Y3Co [Pnma], (001) facet, d_slab = 9.3 Å by BEEF-vdW -> electronic density of states near the Fermi level (within about 0.2 eV) 1.378 states/eV per atom
Mg4PtPdGe2 [P-6m2], (11-20) facet, d_slab = 6.6 Å by r²SCAN -> surface energy 0.99 J m⁻²
Sr3SeTe2 [Immm] by optB88-vdW (remark: doubtful: it includes the strain energy of another functional's geometry) -> heat of formation -2.08 eV/atom
CsCrSe2 [R3m] by mBEEF -> largest atomic spin magnetic moment 3.277 Bohr magnetons
Pd2NiSn4 [R-3m] by PET-OMat-S (machine-learned potential) -> atomic volume 20.9 Å³/atom
wolframite-type GaTaO4, (001) facet, d_slab = 7.4 Å by SevenNet-l3i5 (machine-learned potential) -> surface energy 1.33 J m⁻²
LaCoSb2 [P4/nmm], (100) facet, d_slab = 8.7 Å by WC -> electronic density of states near the Fermi level (within about 0.2 eV) 0.604 states/eV per atom, spin polarization near the Fermi level -2.93 %, largest atomic spin magnetic moment 0.792 Bohr magnetons
SnSi5Ge6 [P2], P substituting for Ge (next to 3 Si and 1 Sn), 1 in 12 by HSE06 (remark: doubtful: it includes the strain energy of another functional's geometry) -> substitutional energy 0.59 eV
Ta4WRu [P4/mmm], (110) facet, d_slab = 6.8 Å by HSE06 -> electronic density of states near the Fermi level (within about 0.2 eV) 0.736 states/eV per atom
LiTl2TiCl6 [R-3] by PBEsol -> electronic density of states near the Fermi level (within about 0.4 eV) 0.398 states/eV per atom, spin polarization near the Fermi level 97.79 %, largest atomic spin magnetic moment 0.830 Bohr magnetons
FeIr2Pd [R3m], (11-20) facet, d_slab = 5.4 Å by HISS -> theoretical band gap Eg 0.00 eV
Ti2PdSi2 [C2/m] by AM05 -> electronic density of states near the Fermi level (within about 0.4 eV) 0.625 states/eV per atom
PtNb2Te6 [C2/m], Zr substituting for Nb, 1 in 10 by optB88-vdW -> electronic density of states near the Fermi level (within about 0.4 eV) 0.333 states/eV per atom
TiPd [P4/mmm] by PBEsol -> electronic density of states near the Fermi level (within about 0.2 eV) 1.109 states/eV per atom, average vF 3.895 10⁵ m/s
Y3MoC3 [Cmcm], Mo_Y (q = 0) center (site 1 of 2), periodic cell with 28 atoms by HSE06 -> electronic density of states near the Fermi level (within about 0.4 eV) 0.245 states/eV per atom
CrVP2O8F2 [P-1], Cr_P (q = 0) center, periodic cell with 28 atoms by HSE06 -> average outward movement of the atoms coordinating the defect site 0.088 Å, maximum atomic displacement in the host lattice 0.238 Å
GaS [R-3m], Ru_S center, site fraction 1/14 by PBE0 (remark: doubtful) -> theoretical widest DOS gap near the Fermi level EF 1.899 eV [experiment: GaS (3-layer polytype, R-3m): band gap 2.55 eV (film, room-temperature photoluminescence)]
ordered Mg0.75Hg0.25Se [Pmn2_1], Au_Hg center, site fraction 1/4 by r2SCAN+D3(BJ)-ATM -> total spin magnetic moment of the cell 1 Bohr magnetons, largest atomic spin magnetic moment 0.268 Bohr magnetons
Mn2FeGe3 [Cmmm] by PBEsol+DMFT -> theoretical band gap Eg 0.00 eV
Sr2Ca3Pd2 [P-1] by r2SCAN+D3(BJ)+SOC -> theoretical band gap Eg 0.00 eV
SrZn2Al6 [P4/mmm] by r²SCAN -> lattice parameter a 4.103 Å, c 9.854 Å
Mg4AlGa3Te4Se6 [Cm] by HSE06+D3(BJ) -> theoretical band gap Eg 0.00 eV
MgMnAu2 [P4/mmm] by MACE-MPA-0 (machine-learned potential) -> bulk elastic modulus 94 GPa
TiNbC [R3m], (11-20) facet, d_slab = 6.2 Å by r²SCAN -> electronic density of states near the Fermi level (within about 0.2 eV) 0.875 states/eV per atom
Ir2CoZn [R3m], (11-20) facet, d_slab = 5.4 Å by PBEsol+DMFT -> largest long-lived d-shell local moment in the paramagnetic state 1.314 Bohr magnetons, maximum equal-time d-shell moment 1.784 Bohr magnetons, effective mass enhancement 2.675
CrFe4Rh [F-43m], Cr_Fe (q = 0) center, periodic cell with 24 atoms by r²SCAN (remark: doubtful) -> electronic density of states near the Fermi level (within about 0.4 eV) 0.846 states/eV per atom, spin polarization near the Fermi level 19.49 %, total spin magnetic moment of the cell 56.19 Bohr magnetons, largest atomic spin magnetic moment 3.345 Bohr magnetons
CaAu7 [Fm-3m], Au_i (q = 0) center, periodic cell with 32 atoms by rVV10 -> electronic density of states near the Fermi level (within about 0.4 eV) 0.298 states/eV per atom
LaY3Ag2 [P4/mmm] by r²SCAN -> heat of formation -0.21 eV/atom
ZrW2MoS8 [Pmm2] by rSCAN -> reflectance (589 nm) 33.04 %, real part of the complex refractive index at 589 nm 3.567, extinction coefficient κ (λ = 589 nm) 0.673, real part of the complex refractive index at 193 nm 2.247, extinction coefficient κ (λ = 193 nm) 2.230
TiTcPtAl [F-43m], Ti_Al (q = 0) center, 32-atom host supercell, chemical potentials taken from the elemental phases by r²SCAN -> defect formation energy 0.51 eV
Ba2LaAcO4I2 [Amm2] by MACE-MPA-0 (machine-learned potential) -> aggregate shear-wave velocity VS 1.636 km/s, θD from elastic constants 181.1 K
ZrPt2Si2 [P4/nmm] by r2SCAN+SOC (remark: doubtful: it includes the strain energy of another functional's geometry) -> heat of formation -0.96 eV/atom